Computed values

| Compound | Space group | System | expt. | Theory | Result |
|---|---|---|---|---|---|
| triclinic C8H6N2O2Se4 | P-1 | at 1.5 GPa | - | HISS | computed minimum direct band gap 1.316 eV; orientationally averaged effective hole mass (harmonic average) 0.412 m₀ |
| rhombohedral CdSnO3 | R-3c | - | CdSnO3 (Pnma): optical gap = 3.0 eV (at an unstated temperature) | DD-r2SCANH | computed minimum direct band gap 3.089 eV; median optical excitation energy 10.64 eV |
| romarchite (SnO) | - | +1.2% shear strain between [001] and [110] | unstrained SnO (P4/nmm): smallest direct gap = 2.27 eV | HSE06+D3(BJ) | computed minimum direct band gap 2.602 eV |
| tetragonal CuAl3As2Se2 | P-4m2 | - | - | DD-RSH-CAM | computed minimum direct band gap 2.325 eV |
| hexagonal ordered Cs2KSb0.5P0.5 | P-6m2 | +2% uniaxial strain along [0001] | - | SCAN0 | computed minimum direct band gap 1.548 eV |
| Sn4GeSSe9 | Cm | - | - | HSE06+D3(BJ) | computed minimum direct band gap 1.161 eV |
| tetragonal ScNbO4 | I4_1/amd | - | ScNbO4 (P2/c): optical gap = 4.8 eV (from a fit with excitons, not a Tauc plot, at room temperature, by diffuse reflectance, on a powder) | DFT-HSE06 | computed minimum direct band gap 5.107 eV; orientationally averaged effective hole mass (harmonic average) 1.358 m₀ |
| trigonal GeSc4Se7 | P-3m1 | +2.25% uniaxial strain along [11-20] | - | M08-HX | computed minimum direct band gap 3.961 eV |
| triclinic ordered Ba0.5Sr0.5AgO4 | P1 | on the lattice of BaSrCu2O8 | - | DFT-PBEsol | computed minimum direct band gap 0.885 eV |
| trigonal ordered Cd0.375Zn0.625S0.75Se0.25 | P3m1 | - | - | M08-HX | computed minimum direct band gap 4.166 eV |
| orthorhombic Ge2N2O | Cmc2_1 | +1.5% uniaxial strain along [100] | - | DFT-PBEsol | computed minimum direct band gap 2.712 eV |
| ZrGeO4 | I41/a | +2.25% shear strain between [100] and [001] | - | DFT-HSE06 | computed minimum direct band gap 5.979 eV; E(ε) − E(0) 1.346 meV per atom; σ_shear 1.843 GPa |
| thortveitite (Sc2Si2O7) | C2/m | at 2.5 GPa | - | DFT-PBEsol | computed minimum direct band gap 4.638 eV |
| HfCl4 | P2/c | +2% biaxial strain in the (001) plane, other dimensions held | - | HSE06@PBE | computed minimum direct band gap 5.521 eV |
| triclinic NaNbI5Cl | P1 | - | - | DFT-HSE06 | computed minimum direct band gap 1.234 eV |
| monoclinic Li2In2SiS6 | Cc | - | band gap = 3.61 eV (powder) | DFT-HSE06 | computed minimum direct band gap 3.296 eV; isotropic shear modulus μ (Hill approximation) 18.29 GPa; modulus of elasticity (Hill average) 45.21 GPa; VRH Poisson's ratio 0.236; longitudinal wave speed c_L in a polycrystal 4.120 km s⁻¹; speed of sound (shear waves, polycrystal) 2.422 km s⁻¹ |
| monoclinic ordered AgAl0.5Ga0.5O2 | P2/m | - | - | revM11 | computed minimum direct band gap 8.364 eV |
| tetragonal PbMoO4 | I4_1/a | at 16 GPa | - | DFT-r2SCAN | computed minimum direct band gap 2.205 eV |
| monoclinic ordered K0.5Rb2.5AgBr2 | C2/m | -2.25% uniaxial strain along [100], other dimensions held | - | DFT-HSE06 | computed minimum direct band gap 2.303 eV; E(ε) − E(0) 1.189 meV per atom; σ (uniaxial, tension positive) -0.395 GPa |
| hexagonal La3CuSnSe7 | P6_3 | - | - | DFT-HSE06 | computed minimum direct band gap 2.317 eV |
| ZrSnPtS6 | P-31c | - | - | sX-LDA | computed minimum direct band gap 1.806 eV |
| monoclinic ZrMnO4 | P2_1/c | - | - | DFT-PBEsol | computed minimum direct band gap 0.959 eV |
| CF-type CaAl2O4 | - | - | - | DFT-HSE06 | computed minimum direct band gap 6.756 eV; orientationally averaged effective hole mass (harmonic average) 1.268 m₀ |
| cubic Ti6In2O | Fm-3m | - | - | DFT-HSE06 | computed minimum direct band gap 0.482 eV |
| Sr2NI | R-3m | - | - | DFT-r2SCAN | computed minimum direct band gap 2.266 eV |
| hexagonal Al4SiC4 | P6_3mc | - | smallest direct gap = 3.2 eV (hexagonal wurtzite-type Al4SiC4, phase modulated spectroscopic ellipsometry) | DFT-HSE06 | computed minimum direct band gap 2.714 eV |
| orthorhombic TiSnTe4 | Cmc2_1 | on the lattice of HfSnTe4 | - | DFT-HSE06 | computed minimum direct band gap 0.766 eV |
| TiHf2S5Se | Cm | - | - | DFT (LDA) | computed minimum direct band gap 0.457 eV |
| monoclinic Hf2Ti2SnS10 | C2/m | at 2 GPa | - | HSE06+D3(BJ) | computed minimum direct band gap 1.268 eV |
| tetragonal Cd2GeTe4 | I-42m | - | - | DFT-HSE06 | computed minimum direct band gap 1.934 eV |
| monoclinic ordered In0.625Al0.125Ga0.25P0.125As0.875 | Pm | -4.5% biaxial strain in the (100) plane, other dimensions held | - | GW (G₀W₀@HSE06) | computed minimum direct band gap 1.212 eV |
| orthorhombic SiC | Pnnm | - | SiC (cubic, F-43m): smallest direct gap = 6.0 eV (300 K) | DFT-HSE06 | computed minimum direct band gap 1.888 eV |